Computed values

r²SCAN predicts that monoclinic InCuSnS3 (P2_1/m) has a bulk modulus of 44 GPa. M06-SX gives Nb2MoCu (P4/mmm) a density of states within about 0.2 eV of the Fermi level of 0.524 states/eV per atom and a mean Fermi velocity of 6.002 10⁵ m/s. SevenNet-l3i5 (machine-learned potential) predicts that Mg2SiO4 (P-3m1) (-1.2% uniaxial strain along [1-100]) has a volume of 11 Å³/atom. Measurements on unstrained Mg2SiO4 (Pnma) find a volume of 10.34 Å³/atom (diffraction). PBEsol+SOC predicts that monoclinic Ca2CoNi2 (C2/m) (remark: not the ground state) has a density of states within about 0.4 eV of the Fermi level of 1.065 states/eV per atom, a largest spin moment on one atom of 0.984 μB and a largest orbital moment on one atom, in size of 0.070 μB. r2SCAN+D3(BJ)-ATM predicts that rhombohedral ScCd2BiO6 (R3) (lattice parameters set to ScZn2BiO6 values) (remark: without LO-TO splitting) has a highest zone-center phonon frequency of 785 cm-1. r2SCAN+D3(BJ) gives SiF4 (I-43m) (at 2 GPa) a lowest optical phonon at the zone centre (negative if imaginary) of 162.8 cm⁻¹. r²SCAN gives hexagonal HfNbCN (P-6m2) a density of states within about 0.2 eV of the Fermi level of 0.153 states/eV per atom. LC-ωPBE predicts that KLaSi2O6 (Fm-3m) (remark: without LO-TO splitting) has a highest zone-center phonon frequency of 857 cm-1. r²SCAN gives ε-Ag3Sn (Pmmn) a density of 9.753 g/cm³, a mean distance to the nearest neighbour of 2.955 Å, a shortest distance from Ag to its first shell of neighbours of 2.948 Å and a longest distance from Ag to its first shell of neighbours of 3.047 Å. In the lab, it shows a density of 9.83 g/cm³ (aged filings). WC predicts that orthorhombic GaAl2BSb4 (Pmm2) (remark: doubtful: the gap is so narrow that the bands may be crossed or inverted) has a theoretical smallest direct gap of 0.126 eV. r²SCAN predicts that hexagonal SrAuSb (P-6m2) (under uniaxial strain of +1.6% in the [11-20] direction, other dimensions fixed) has a density of states within about 0.2 eV of the Fermi level of 0.092 states/eV per atom, an energy relative to the unstrained cell of 2.723 meV/atom and a uniaxial stress, positive in tension of 1.945 GPa. MACE-MPA-0 (machine-learned potential) gives ZrMoSi (P-62m) a lowest optical phonon at the zone centre (negative if imaginary) of 124.5 cm⁻¹. r2SCAN+SOC predicts that tetragonal HfTi5C3N3 (P4mm) has a volume of 10 Å³/atom. r²SCAN predicts that IrB (P63/mmc) has a density of states within about 0.2 eV of the Fermi level of 0.141 states/eV per atom. r²SCAN gives NaAgS (F-43m) a volume of 21 Å³/atom. HSE06 predicts that rhombohedral LaPdCuZn (R3m) has a bulk modulus of 73 GPa.